Mg2Ge3 (space group Pnnm) by HISS => computed band gap 0.00 eV
La2Pd2PBiO2 (space group P4mm) by PBEsol+DMFT => computed band gap 0.00 eV
As3Cu4Mg4P (space group I4mm) by HSE06 => computed band gap 0.27 eV
CaCdCu4 (space group F-43m) by PBEsol => computed band gap 0.00 eV
BaF8PbSn2 (space group Imm2) by DD-r2SCANH => computed band gap 6.03 eV
Rh6VW (space group P-6m2) by HSE06 => computed band gap 0.00 eV
CdI2-type hafnium(IV) selenide, +1.5% biaxial strain parallel to (0001), zero out-of-plane strain by M08-SO => computed band gap 3.49 eV [experiment: unstrained HfSe2 (CdI2-type layered hexagonal, P-3m1): band gap 1.22 eV (single crystal, 300 K, optical absorption)]
AgFeSe2 (space group I-42d), with the lattice vectors of AgFeS2 by HISS => computed band gap 2.00 eV [experiment: unstrained AgFeSe2 (chalcopyrite, I-42d): band gap 0.23 eV]
PbS2 (space group I4/mcm), +2.4% uniaxial strain along [100] by HSE06 => computed band gap 0.54 eV
Ba3GeO5 (space group P-43m) by r2SCAN+D3(BJ) => computed band gap 2.91 eV
HgPb2Se6Sn3 (space group C2/m) by r2SCAN0 => computed band gap 1.16 eV
AsS2Sc (space group P1) by PBEsol => computed band gap 1.06 eV